Simulation summary

Formula; Symmetry; Case; Method; Remark; Volume [Å³ per atom]; expt.
CaCdBr₄; C2/m, monoclinic; -; PET-OMat-S+D3(BJ) (machine-learned potential); -; 30.6; -
GaAlNAs; P3m1, trigonal; -1.6% biaxial strain in the (0001) plane; PET-MAD-S 1.6 (machine-learned potential); -; 16.1; -
Ba₂SrTi₃O₉; P4mm, tetragonal; +1.6% biaxial strain in the (001) plane; PET-MAD-S 1.6 (machine-learned potential); -; 12.8; -
GeSi₂N₄; Cc, monoclinic; -; GFN1-xTB (tight binding); -; 10.9; -
PtPdSi; F4̄3m, cubic; +1.5% biaxial strain in the (001) plane; GGA-PBE; -; 15.9; -
Ta2Zr2CN3; P4/mmm; at 8 GPa; r²SCAN; -; 11.2; -
iron palladium; C2/m, monoclinic; -; GGA-PBE; -; 13.9; -
CsMgF3; Pm-3m; -3% uniaxial strain along [111]; MACE-MPA-0 (machine-learned potential); -; 15.0; -
diamond-cubic Ge; Fd-3m; -; GGA-PBE; -; 23.8; volume 22.63 Å³/atom (298 K, diffraction)
Sc2InGaSe6; P-3m1; -; GGA-PBE; -; 26.7; -
KMgSb; P4/nmm, tetragonal; -; r²SCAN; -; 32.0; volume 31.65 Å³/atom (diffraction)
CeGa₃B₃; R3m, rhombohedral; -; MACE-MPA-0 (machine-learned potential); -; 17.4; -
NbMoN₂; Pmm2, orthorhombic; -; RPBE; -; 10.7; -
full-Heusler LiPd₂Ge; -; -; PET-OMAD-S (machine-learned potential); -; 13.4; -
MgZn₁₃; Fm3̄c, cubic; -; SevenNet-l3i5 (machine-learned potential); -; 16.4; -
FeCoPdMn; Pmmm, orthorhombic; -; SevenNet-l3i5 (machine-learned potential); doubtful: it relaxed to a cell whose proportions differ from the given one's by over 8%; 13.3; -